[DFT (r2SCAN)] ordered Hf0.25Ti0.75O2 (space group Cm), substitutional N on the O site (site 1 of 8), 1 out of 24: calculated largest spacing between adjacent energy levels near the Fermi level = 1.631 eV, calculated HOMO-LUMO gap = 1.131 eV
[r2SCANh] ScCl3 (space group R-3), S substituting for Cl, under +1.5% of biaxial strain in the (0001) plane, 1 in 24 (remark: doubtful): calculated largest spacing between adjacent energy levels near the Fermi level = 2.207 eV
[DFT-PBE] Tl5RbCl5Br (space group Pmmm), neutral Cl vacancy (site 1 of 3), 24-atom cell: calculated largest spacing between adjacent energy levels near the Fermi level = 2.211 eV, calculated HOMO-LUMO gap = 0.000 eV
[PBE0@PBE] Mg2SnGeO6 (space group R3): calculated largest spacing between adjacent energy levels near the Fermi level = 5.338 eV, calculated HOMO-LUMO gap = 5.338 eV
[HSE06@PBE] B2 KBr: calculated largest spacing between adjacent energy levels near the Fermi level = 5.110 eV, calculated HOMO-LUMO gap = 5.110 eV; vs experiment: KBr (phase not stated): band gap 7.4 eV (single crystal, direct)
[PBE0] Mg2CdZn3O6 (space group P3m1): calculated largest spacing between adjacent energy levels near the Fermi level = 2.612 eV, calculated HOMO-LUMO gap = 2.612 eV
[DFT-PBE] GeP, substitutional Si on the P site (site 1 of 3) in a sheet, 1 out of 18: calculated largest spacing between adjacent energy levels near the Fermi level = 1.060 eV, calculated HOMO-LUMO gap = 0.406 eV
[DFT-PBE] alpha-cristobalite GeO2 (space group P41212), Sb substituting for Ge, 1 in 8 (remark: doubtful): calculated largest spacing between adjacent energy levels near the Fermi level = 1.379 eV; vs experiment: undoped GeO2 (amorphous): optical gap 5.63 eV
[HSE06@PBE] InGa2AlO6 (space group Cm): calculated largest spacing between adjacent energy levels near the Fermi level = 3.629 eV, calculated HOMO-LUMO gap = 3.629 eV
[DFT (LDA)] monoclinic ZrO2 (space group P21/c), Ti substituting for Zr, 1 in 8: calculated largest spacing between adjacent energy levels near the Fermi level = 2.913 eV, calculated HOMO-LUMO gap = 2.913 eV; vs experiment: undoped ZrO2 (P21/c): band gap 5.5 eV
[DFT-PBE] Li2S (space group Immm), neutral Li vacancy, under +3.6% of biaxial strain in the (110) plane, 24-atom cell: calculated largest spacing between adjacent energy levels near the Fermi level = 3.420 eV, calculated HOMO-LUMO gap = 0.000 eV
[hybrid DFT (HSE06)] 6H-Ba4Ta2O9 (space group P63/m), neutral Ba vacancy defect (site 3 of 3), supercell of 30 atoms: calculated largest spacing between adjacent energy levels near the Fermi level = 4.782 eV, calculated HOMO-LUMO gap = 0.828 eV, total magnetic moment per cell = 2 μ_B, maximum spin magnetic moment on a single atom = 0.271 μ_B
[hybrid DFT (HSE06)] monoclinic ferroelectric SnPS3: calculated largest spacing between adjacent energy levels near the Fermi level = 2.633 eV, calculated HOMO-LUMO gap = 2.633 eV
[HSE06@PBE] Hf3S5Se (space group P3m1), neutral Se self-interstitial, supercell of 36 atoms (remark: doubtful: the cell, or its vacuum, may be too small for this result): calculated largest spacing between adjacent energy levels near the Fermi level = 1.439 eV, calculated HOMO-LUMO gap = 1.439 eV; vs experiment: undoped Hf3S5Se (alloy, P-3m1): band gap 1.73 eV (300 K, optical absorption edge)
[HSE06@PBE] La2TaNbO8 (space group P2), neutral La vacancy (site 2 of 2), 24-atom cell: calculated largest spacing between adjacent energy levels near the Fermi level = 2.754 eV, calculated HOMO-LUMO gap = 2.130 eV, total magnetic moment per cell = 3 μ_B, maximum spin magnetic moment on a single atom = 0.342 μ_B
[PBE0@PBE] ordered AlAs0.25P0.75 (space group P-43m), neutral As-on-Al antisite defect, supercell of 32 atoms (remark: doubtful): calculated largest spacing between adjacent energy levels near the Fermi level = 1.103 eV
[DFT-PBE] ordered Ge0.1875Si0.8125 (space group Pm): calculated largest spacing between adjacent energy levels near the Fermi level = 0.570 eV, calculated HOMO-LUMO gap = 0.570 eV
[PBE+U] LaCuOS (space group P4/nmm), substitutional As on the S site, 1 out of 8: calculated largest spacing between adjacent energy levels near the Fermi level = 1.721 eV, calculated HOMO-LUMO gap = 0.000 eV; vs experiment: undoped LaCuOS (P4/nmm): band gap 3.1 eV (298 K)
[DFT-PBE] Li2ZrTeO6 (space group R3), neutral O vacancy defect (3-fold site), supercell of 40 atoms: calculated largest spacing between adjacent energy levels near the Fermi level = 1.760 eV, calculated HOMO-LUMO gap = 1.760 eV; vs experiment: undoped Li2ZrTeO6 (R3): band gap 4.06 eV
[RPBE] ordered In0.5Ga1.5O3 (space group Cm), neutral O vacancy defect (site 1 of 6), supercell of 30 atoms: calculated largest spacing between adjacent energy levels near the Fermi level = 2.039 eV, calculated HOMO-LUMO gap = 2.039 eV; vs experiment: In0.5Ga1.5O3 (alloy): band gap 4.55 eV (PLD film)
[HSEsol] K2PdBr4 (space group P4/mmm), substitutional Cl on the Br site, 1 out of 16 (remark: doubtful): calculated largest spacing between adjacent energy levels near the Fermi level = 2.593 eV; vs experiment: undoped K2PdBr4 (P4/mmm): optical gap 1.82 eV (single crystal, 8 K, optical absorption)
[PBE0@PBE] ordered Ge0.5Si0.5O2 (space group P21/c): calculated largest spacing between adjacent energy levels near the Fermi level = 5.733 eV, calculated HOMO-LUMO gap = 5.733 eV
[DFT (r2SCAN)] WSSe, substitutional Sb on the S site in a sheet, 1 out of 12 (remark: doubtful: the moment doesn't fit the electron count, so bands are partly filled on this k-mesh): calculated largest spacing between adjacent energy levels near the Fermi level = 1.561 eV, calculated HOMO-LUMO gap = 0.000 eV
[HSE06@PBE] YAlO3 (space group R32), neutral H interstitial, supercell of 40 atoms: calculated largest spacing between adjacent energy levels near the Fermi level = 4.675 eV, calculated HOMO-LUMO gap = 1.120 eV, total magnetic moment per cell = 1 μ_B, maximum spin magnetic moment on a single atom = 0.157 μ_B
[PBE0@PBE] ordered Mg0.5Zn0.5O (space group P-4m2): calculated largest spacing between adjacent energy levels near the Fermi level = 4.423 eV, calculated HOMO-LUMO gap = 4.423 eV; vs experiment: Mg0.5Zn0.5O (alloy): band gap 4.5 eV (film)
[hybrid DFT (HSE06)] ScGa2AlN4 (space group P3m1): calculated largest spacing between adjacent energy levels near the Fermi level = 3.578 eV, calculated HOMO-LUMO gap = 3.578 eV
[DFT (LDA)] InGa2Al5N8 (space group P-42m), neutral Ga-on-Al antisite defect (site 2 of 2), supercell of 32 atoms: calculated largest spacing between adjacent energy levels near the Fermi level = 2.334 eV, calculated HOMO-LUMO gap = 2.334 eV
[PBE0] Al3P2As (space group P3m1): calculated largest spacing between adjacent energy levels near the Fermi level = 2.784 eV, calculated HOMO-LUMO gap = 2.784 eV
[PBE0@PBE] Mg4GeSiO8 (space group P3m1), neutral Ge self-interstitial, supercell of 28 atoms: calculated largest spacing between adjacent energy levels near the Fermi level = 3.140 eV, calculated HOMO-LUMO gap = 3.140 eV
[PBEsol0] wurtzite CdO, biaxially strained by -1% in the (0001) plane: calculated largest spacing between adjacent energy levels near the Fermi level = 1.859 eV, calculated HOMO-LUMO gap = 1.859 eV; vs experiment: unstrained CdO (phase not stated): band gap 0.84 eV (indirect)
[DFT-PBE] Sc2InGaO6 (space group R3): calculated largest spacing between adjacent energy levels near the Fermi level = 3.842 eV, calculated HOMO-LUMO gap = 3.842 eV
[optB88-vdW] WMoSeTe3 (space group P3m1), substitutional Bi on the Se site, 1 out of 4: calculated largest spacing between adjacent energy levels near the Fermi level = 0.411 eV, calculated HOMO-LUMO gap = 0.000 eV